ZrMnPt$_2$(100) surface (#139), 10.0 Å slab by r2SCAN meta-GGA -> net magnetic moment μ 1.04 μB per atom
NaLa2IrO6 (P21/c), neutral O vacancy (site 3 of 3), 40-atom cell by N12 (remark: doubtful: the moment doesn't fit the electron count, so bands are partly filled on this k-mesh) -> total magnetization of the cell 2.397 Bohr magnetons, highest spin moment of any atom 0.934 Bohr magnetons
gurimite (Ba$_3$V$_2$O$_8$) by HSE06 hybrid DFT -> calculated width of the largest electronic gap close to E$_F$ 5.493 eV, calculated HOMO-LUMO gap 5.493 eV; vs measured: band gap = 3.57 eV (powder, UV-vis diffuse reflectance)
Al3P2As (P21), Sn substituting for P (site 2 of 2), 1 in 16 by SevenNet-0 (machine-learned potential) -> energy of substitution 1.99 eV